Within DD-RSH-CAM, K2TlPO4 [Imm2] (biaxially strained by -0.75% in the (001) plane) is found to have a calculated smallest valence-to-conduction band gap at the same k-point of 6.720 eV.

Within B3PW91, Bi2Si3O9 [P63/m] (biaxially strained by +0.75% in the (10-10) plane) is found to have a calculated smallest valence-to-conduction band gap at the same k-point of 5.400 eV.

Within GLLB-SC, double perovskite strontium yttrium niobate (external pressure of 8 GPa) is found to have a calculated smallest valence-to-conduction band gap at the same k-point of 6.282 eV. Experimentally, Sr2YNbO6 (P21/c) at ambient pressure has a band gap of 3.9 eV (powder, diffuse reflectance).

Cu2ZnSiS2Te2 [C2] was studied in HSE12s, where its calculated smallest valence-to-conduction band gap at the same k-point equals 1.919 eV and its median energy of optical excitations equals 5.605 eV.

Within DD-PBE0, silica [Ia-3d] (biaxially strained by -0.75% in the (111) plane) is found to have a calculated smallest valence-to-conduction band gap at the same k-point of 10.64 eV. Experiment gives unstrained SiO2 (P42/mnm) an optical gap of 8.75 eV (single crystal, 290 K, optical absorption threshold).

Na2PtC6N6 [P-31m] (+0.5% biaxial strain in the (0001) plane) was studied in r2SCANh, where its calculated smallest valence-to-conduction band gap at the same k-point equals 6.897 eV.

Within hybrid DFT (HSE06), Ba2LaNbO6 [C2/m] (+1.5% axial strain in the [010] direction) is found to have a calculated smallest valence-to-conduction band gap at the same k-point of 4.705 eV, a strain energy of 1.448 meV per atom and an axial stress under uniaxial loading (tensile positive) of 2.111 GPa.

Sr2MgH6 [P-3m1] (+2% uniaxial strain along [11-20], other dimensions held) was studied in DFT (r2SCAN), where its calculated smallest valence-to-conduction band gap at the same k-point equals 3.606 eV.

Within PBE0-1/3, RbBe4As3 [P4/mmm] is found to have a calculated smallest valence-to-conduction band gap at the same k-point of 2.525 eV.

MgHgCdSe3 [P3m1] was studied in PBE0@PBE, where its calculated smallest valence-to-conduction band gap at the same k-point equals 1.736 eV.

B5P2AsSb2 [R3m] was studied in hybrid DFT (HSE06), where its calculated smallest valence-to-conduction band gap at the same k-point equals 1.616 eV.

Within DFT (PBEsol), LaLuSc2Se6 [P3m1] (remark: doubtful: the cell's symmetry or starting geometry may have kept it from a lower structure) is found to have a calculated smallest valence-to-conduction band gap at the same k-point of 1.159 eV.

Within LAK, ordered Ga0.6Al0.4P0.8Sb0.2 [R3m] (biaxially strained by -2.25% in the (11-20) plane) is found to have a calculated smallest valence-to-conduction band gap at the same k-point of 0.339 eV.

C4H8N2O2Te [P-1] was studied in GW (G₀W₀@r2SCAN), where its calculated smallest valence-to-conduction band gap at the same k-point equals 4.589 eV.

brownmillerite Sr2In2O5 (-0.5% axial strain in the [010] direction) was studied in hybrid DFT (HSE06), where its calculated smallest valence-to-conduction band gap at the same k-point equals 2.346 eV, its strain energy equals 0.194 meV per atom and its axial stress under uniaxial loading (tensile positive) equals -0.655 GPa.

Within hybrid DFT (HSE06), PbZnSe2 [C2/m] is found to have a calculated smallest valence-to-conduction band gap at the same k-point of 1.383 eV.